{"compound": "β-tungsten monoboride", "space_group": "Cmcm", "expt.": "WB (I41/amd): volume = 10.27 Å³/atom (diffraction)", "method": "r2SCAN meta-GGA", "average volume per atom [Å3/atom]": 10.3}
{"compound": "monoclinic HgTeO4", "space_group": "P2/c", "method": "r2SCAN+rVV10 with independent particles and HSE06's gap, where absorption reaches 1 per μm", "remark": "by direct transitions alone, 0.65 eV above the indirect gap", "absorption onset (α = 1 μm⁻¹) [eV]": 2.91}
{"compound": "triclinic WNbNaO6", "space_group": "P1", "method": "r2SCAN meta-GGA", "average volume per atom [Å3/atom]": 12.8}
{"compound": "tetragonal LiCsCl2", "space_group": "P4/nmm", "method": "PBEsol, at 300 K with vibrations", "mean atomic volume at room temperature from the PBEsol functional with lattice vibrations [Å3/atom]": 28.72}
{"compound": "Cd3Si6P8", "space_group": "P4332", "method": "r2SCAN+rVV10", "average volume per atom [Å3/atom]": 21.4}
{"compound": "orthorhombic SnPtS", "space_group": "Pca21", "method": "a calculation of effective masses (r2SCAN on HSE06's structure, without spin-orbit coupling)", "direction-averaged hole mass [m₀]": 0.51, "electron effective mass for density of states calculations [m₀]": 0.61, "minimum directional electron effective mass [m₀]": 0.20, "effective electron mass m_n* in the direction of largest mass [m₀]": 0.33, "energy of the next band above the CBM at the same k-point, relative to the CBM [eV]": 0.63, "density of states effective mass of holes m_dh [m₀]": 1.78}
{"compound": "Li2CaSi", "space_group": "Fm-3m", "method": "GGA-PBEsol", "density [g/cm3]": 1.98, "DOS at the Fermi level [per eV per atom]": 0.03}
{"compound": "monoclinic Sb2AsS2", "space_group": "C2/m", "method": "HSE06 hybrid DFT", "theoretical band gap [eV]": 0.48}
{"compound": "orthorhombic Cs3GeI3Br2", "space_group": "Amm2", "method": "r2SCAN meta-GGA", "net spin moment [μB/atom]": 0.00}
{"compound": "NaGe2N3", "space_group": "Cmc21", "method": "HSE06 hybrid DFT", "theoretical E_g^dir [eV]": 4.13}
{"compound": "GaSn7", "space_group": "P-43m", "method": "r2SCAN meta-GGA", "density [g/cm3]": 5.56, "energy relative to competing phases [meV/atom]": 28, "energy of cohesion [eV atom⁻¹]": 3.18, "DOS at the Fermi level [per eV per atom]": 0.31}
{"compound": "Zn2Ga7P9", "space_group": "Imm2", "method": "PBEsol, at 300 K with vibrations", "mean atomic volume at room temperature from the PBEsol functional with lattice vibrations [Å3/atom]": 20.05}
{"compound": "orthorhombic PdSrS2", "space_group": "Cmcm", "method": "r2SCAN meta-GGA", "average volume per atom [Å3/atom]": 23.5}
{"compound": "Cs14Zr7AsF39", "space_group": "P3", "method": "r2SCAN meta-GGA", "average volume per atom [Å3/atom]": 20.7}
{"compound": "orthorhombic AlLi3As2", "space_group": "Ibam", "expt.": "AlLi3As2 (orthorhombic, Ibca): density = 3.048 g/cm³ (calculated from lattice parameters, X-ray)", "method": "r2SCAN meta-GGA", "density [g/cm3]": 3.07, "energy relative to competing phases [meV/atom]": -6, "energy of cohesion [eV atom⁻¹]": 3.11}
{"compound": "Na3TaS4", "space_group": "P-421c", "method": "r2SCAN+rVV10", "average volume per atom [Å3/atom]": 22.5}
{"compound": "tetragonal VHfSb", "space_group": "I4/mmm", "method": "r2SCAN meta-GGA", "average volume per atom [Å3/atom]": 19.2}
{"compound": "hexagonal AuThSi", "space_group": "P-6m2", "method": "r2SCAN+rVV10", "theoretical band gap [eV]": 0.00}
{"compound": "titanite-type CaGe2O5", "space_group": "C2/c", "expt.": "CaGe2O5 (phase not stated): density = 4.86 g/cm³", "method": "r2SCAN meta-GGA", "density [g/cm3]": 4.83, "energy relative to competing phases [meV/atom]": -10, "energy of cohesion [eV atom⁻¹]": 5.29}
{"compound": "orthorhombic RbPN2", "space_group": "Cmce", "method": "r2SCAN meta-GGA", "average volume per atom [Å3/atom]": 15.3}
{"compound": "tetragonal Pd4LiH3", "space_group": "I-4m2", "method": "GGA-PBEsol", "room-temperature resistivity [μΩ-cm]": 8.6}
{"compound": "Rh2Sb", "space_group": "Fm-3m", "method": "r2SCAN meta-GGA", "density [g/cm3]": 10.10, "energy of cohesion [eV atom⁻¹]": 4.85, "DOS at the Fermi level [per eV per atom]": 0.40}
{"compound": "orthorhombic Zr2I3Br", "space_group": "Pmn21", "method": "HSE06 hybrid DFT", "theoretical E_g^dir [eV]": 0.84}
{"compound": "hexagonal Mo2NbTl3S6", "space_group": "P-62m", "method": "vdW-DF3-opt2", "density [g/cm3]": 7.05, "energy relative to competing phases [meV/atom]": -13, "DOS at the Fermi level [per eV per atom]": 0.17}
{"compound": "trigonal PdTaRbAs2", "space_group": "P3m1", "method": "r2SCAN+rVV10", "density [g/cm3]": 6.93, "energy of cohesion [eV atom⁻¹]": 4.40, "DOS at the Fermi level [per eV per atom]": 0.452}
{"compound": "Li2AlF5", "space_group": "Immm", "method": "GGA-PBEsol", "theoretical band gap [eV]": 7.48}
{"compound": "TiAl3-type Ni3Ta", "method": "GGA-PBEsol", "phonon-limited resistivity along the most conductive direction at room temperature [μΩ-cm]": 8.58, "maximum-to-minimum directional resistivity ratio": 1.45, "line resistivity at 8 nm linewidth and 300 K (square cross-section) [μΩ-cm]": 19.0}
{"compound": "rhombohedral PbGe4Se5", "space_group": "R3m", "method": "HSE06 hybrid DFT", "theoretical band gap [eV]": 0.67}
{"compound": "cubic ZnCd3Se4", "space_group": "P-43m", "method": "r2SCAN+rVV10", "E_form [eV atom⁻¹]": -0.74}
{"compound": "cubic ZrLuH6", "space_group": "Pm-3", "method": "a learned potential, which relaxed it where DFT didn't", "equilibrium volume predicted by a machine-learned interatomic potential [Å3/atom]": 7.30, "MLIP formation energy of the MLIP-relaxed structure [eV atom⁻¹]": -0.452, "ML-potential energy above competing phases at the potential's own optimised structure [meV/atom]": 110}
{"compound": "tetragonal Ca2Ge2Bi", "space_group": "P4/mbm", "method": "r2SCAN meta-GGA", "average volume per atom [Å3/atom]": 25.7}
{"compound": "trigonal Nb9C8", "space_group": "P-31m", "method": "GGA-PBEsol", "density [g/cm3]": 7.83, "DOS at the Fermi level [per eV per atom]": 0.43}